Calculated properties

crystal & symmetry & system & theory & remark & result & measured \\
\hline
AlB3As4 & #160 & [1-100] axis strained uniaxially by +3% & GGA-PBEsol & - & density of states within about 0.2 eV of the Fermi level 0.062 states/eV per atom; energy relative to the unstrained cell 8.022 meV/atom; uniaxial stress, positive in tension 5.599 GPa & - \\
Ca2LaTaO6 & #148 & - & r²SCAN & - & hole mass (harmonic mean over directions) 2.971 m_e; shear modulus (Hill average) 64.19 GPa; Young's modulus (Hill average) 166.2 GPa; elastic constant C11 251.5 GPa; elastic constant C12 115.7 GPa & - \\
rock salt mercury(II) oxide & - & under 8 GPa pressure & HSE12s & - & computed band gap 0.0 eV & HgO (montroydite, Pnma) at ambient pressure: band gap 1.9 eV \\
LiCoSi2O6 & #146 & - & HSE & doubtful & computed band gap 5.0 eV & - \\
Mo16AgAu & #12 & [100] axis strained uniaxially by -0.8% & PET-MAD-S 1.6 (machine-learned potential) & - & energy relative to the unstrained cell 0.699 meV/atom; uniaxial stress, positive in tension -1.690 GPa & - \\
Ni2Cu4Al & #12 & - & GGA-PBEsol & - & volume 11 Å³/atom & - \\
KBaAs & F-43m & - & HSE & - & formation energy -0.9 eV/atom & - \\
Ti3Cu & #221 & with the lattice vectors of Zr3Cu & GGA-PBEsol & - & density of states within about 0.2 eV of the Fermi level 2.052 states/eV per atom; mean Fermi velocity 1.413 10⁵ m/s; spin polarisation near the Fermi level -4.63 %; largest spin moment on one atom 0.061 μB & - \\
InAl3N2As2 & #8 & under 6 GPa pressure & r²SCAN & - & volume 16 Å³/atom & - \\
Pt2Ni3 & #71 & - & GGA-PBEsol & - & volume 12 Å³/atom & - \\
Pb2HfO4 & #139 & - & RPA@r2SCAN & - & formation energy -2.2 eV/atom & - \\
HfMn2As2 & #139 & with the lattice vectors of HfMn2P2 & GGA-PBEsol & - & bulk modulus 322 GPa & - \\
Ta5S8 & #12 & under 6 GPa pressure & r2SCAN+D3(BJ) & - & lattice constant a 24.60 Å; lattice constant b 3.210 Å; lattice constant c 5.660 Å; density 8.835 g/cm³; mean distance to the nearest neighbour 2.425 Å; shortest distance from S to its first shell of neighbours 2.398 Å & - \\
rutile tin dioxide & - & -1.5% (100) biaxial strain & HSEsol & - & computed band gap 3.0 eV & unstrained SnO2 (P42/mnm): band gap 3.6 eV (300 K, optical) \\
AmO2 (americium dioxide) & #141 & - & PBEsol+U & - & magnetic moment 1.7 μB/atom & - \\
CaMgPb2P4 & #5 & - & MACE-MPA-0 (machine-learned potential) & - & volume 29 Å³/atom & - \\
Ag2CuIn3 & #156 & - & optB86b-vdW & - & density of states within about 0.2 eV of the Fermi level 0.334 states/eV per atom & - \\
Li2RaGeSe4 & #121 & - & GGA-PBEsol & - & formation energy -1.1 eV/atom & - \\
BaAuCu2 & #166 & - & PET-OMat-S (machine-learned potential) & - & shear modulus (Hill average) 13.36 GPa; Young's modulus (Hill average) 36.79 GPa; elastic constant C11 102.4 GPa; elastic constant C12 72.92 GPa; elastic constant C13 19.30 GPa; elastic constant C33 61.04 GPa & - \\
Al5PtCo2 & #139 & - & r²SCAN & - & density 7.115 g/cm³; mean distance to the nearest neighbour 2.498 Å; lattice constant a 3.911 Å; lattice constant c 13.67 Å; mean distance from the Co site to its 12 nearest neighbours 2.549 Å & - \\
PtF2 (platinum difluoride) & #136 & with the lattice vectors of NiF2 & r²SCAN & doubtful: a missing or small moment may come from starting with too little spin, or none & density of states within about 0.2 eV of the Fermi level 0.587 states/eV per atom & - \\
MgHfTe2 & #194 & - & PET-OMat-S (machine-learned potential) & - & elastic constant C44 41.88 GPa; Poisson's ratio (Hill average) 0.283; longitudinal speed of sound in a polycrystal 3.819 km/s; transverse speed of sound in a polycrystal 2.101 km/s; elastic Debye temperature 238.7 K & - \\
Li3GdSb2 & P-3m1 & - & PBEsol+SOC & - & density of states within about 0.2 eV of the Fermi level 0.674 states/eV per atom; largest spin moment on one atom 6.722 μB; largest orbital moment on one atom, in size 0.122 μB & - \\
Cs2AuCuTe2 & #12 & - & HSE & - & density 4.805 g/cm³; mean distance to the nearest neighbour 2.977 Å; lattice constant a 16.73 Å; lattice constant b 5.784 Å; lattice constant c 5.582 Å; β of the conventional cell 90.34 ° & - \\